DFT results

1. TiWAlC (titanium tungsten aluminum carbide) in P-6m2, #187, uniaxially strained by +1% along [1-100], zero transverse strain: GGA-PBEsol density of states N(E) averaged over approximately EF ± 0.2 eV 0.529 states/eV per atom, elastic strain energy 1.313 meV/atom, uniaxial tensile stress (negative in compression) 3.405 GPa
2. Li-Ag compound Li7Ag2 in P-31m, #162: rSCAN density of states N(E) averaged over approximately EF ± 0.2 eV 0.336 states/eV per atom
3. BaSrSbI in R3m, #160: HSE calculated bandgap energy 1.74 eV
4. caesium hexafluoroiridate(IV) in Fm-3m, #225: GGA-PBEsol volume 20.1 Å3/atom; vs experiment: Cs2IrF6 (P-3m1): volume = 18.78 Å³/atom (296 K, diffraction)
5. In4Al2PSb5 in P3m1, #156: TASK calculated min. direct gap 0.400 eV
6. ordered SbP0.5As1.5Ga in F-43m, #216: PET-OMAD-S (machine-learned potential) E_form 0.18 eV/atom
7. fluorite americium(IV) oxide: GGA-PBEsol lattice parameter a 5.319 Å, density ρ 12.14 g/cc, mean distance to the closest neighbouring atom 2.303 Å, minimum pair distance r_min around Am sites 2.303 Å; vs experiment: a = 5.374 Å (cubic), density = 11.68 g/cm³ (cubic, 298 K)
8. CuPN2 in I-42d, #122, (001)-plane biaxial strain: +2.4%, cell clamped out of plane: PET-MAD-S 1.6 (machine-learned potential) elastic strain energy 13.14 meV/atom, average in-plane stress (tensile positive) 8.635 GPa
9. V-Rh-In compound V5RhIn2 in P-4m2, #115: SCAN density of states N(E) averaged over approximately EF ± 0.2 eV 0.615 states/eV per atom
10. Ti2P2O9 in P21/c, #14, uniaxially strained by +1.6% along [010], zero transverse strain: r²SCAN (remark: doubtful) effective mass of electrons 5.78 m_0
11. K2TlAs in Amm2: HSE effective mass of electrons 0.63 m_0
12. Y2FeC2 (yttrium iron carbide) in C2/m, #12, NSP calculation: DFT-LDA (remark: doubtful: it includes the strain energy of another functional's geometry) E − EFM (reference started ferromagnetic) 14.12 meV per Fe atom
13. Al-Co-Ni compound Al2Co5Ni in I4/mmm, #139, in the Fe2Co5Ni lattice: r²SCAN calculated bandgap energy 0.00 eV
14. LaFCl2 in R3m, #160, pressure: 8 GPa: HSE06+D3 harmonic mean of the directional hole effective masses 0.821 m_0
15. cubic BaTiO3 in Pm-3m: HISS volume 12.4 Å3/atom; vs experiment: volume = 12.86 Å³/atom (diffraction)
16. Zr2NbRh2 in Immm: BEEF-vdW E_form -0.45 eV/atom
17. Sc2YB2N5 in R3m, #160, pressure: 1.5 GPa: optB88-vdW density of states N(E) averaged over approximately EF ± 0.2 eV 0.470 states/eV per atom
18. Ga-Sn-Bi compound Ga9SnBi2 in P4/mmm, #123: r²SCAN (remark: doubtful: it includes the strain energy of another functional's geometry) E_form 0.22 eV/atom
19. ordered Pb3HgTe0.5S0.5Se3 in I4mm, #107: r²SCAN density ρ 8.282 g/cc, mean distance to the closest neighbouring atom 2.931 Å, lattice parameter a 6.149 Å, lattice parameter c 24.16 Å, ⟨d⟩ from the Hg site to its 6 NNs 3.014 Å
20. ordered Mg0.5Zn0.5Te in Pm, #6: GGA-PBEsol effective mass of electrons 0.13 m_0
21. Y6As2SbBi3 in C2/m, at 4 GPa: HSE calculated bandgap energy 0.00 eV
22. Cu3AgPb2S4Se2 in P1, #1: PET-OMat-S (machine-learned potential) lowest zone-center optical phonon frequency (negative if imaginary) 35.98 cm^-1
23. Be3PbS4 (beryllium lead sulfide) in P-43m, #215: r²SCAN effective mass of electrons 0.65 m_0
24. RbAu2PSe4 in I222, +2.25% biaxial strain in the (001) plane: MVS harmonic mean of the directional hole effective masses 0.723 m_0
25. C4H7BrINS2 in Cc, #9: HSE effective mass of electrons 3.51 m_0
26. potassium molybdate(VI) in Fd-3m, #227: GGA-PBEsol calculated bandgap energy 4.59 eV
27. ZrRuSb in P31m: r²SCAN volume 19.2 Å3/atom
28. rock-salt HgSe in Fm-3m, started as I4/mmm: HSE12 density of states N(E) averaged over approximately EF ± 0.2 eV 0.367 states/eV per atom, avg. Fermi velocity vF 6.630 10⁵ m/s
29. C6H8N2O2 in P21/c, #14: CHGNet 0.3.0+D3(BJ) (machine-learned potential) volume 8.1 Å3/atom; vs experiment: volume = 9.31 Å³/atom (293 K, diffraction)
30. Ta-Pt compound TaPt in Pm-3m, #221: RPA@PBEsol (remark: doubtful: it includes the strain energy of another functional's geometry) E_form -0.32 eV/atom
31. iron distannide in Fddd, #70: optB88-vdW magnetic moment 0.63 Bohr magnetons per atom
32. Hf-Ni-Ag compound Hf8NiAg3 in P4/mmm, #123: PET-OMat-S (machine-learned potential) E_form -0.18 eV/atom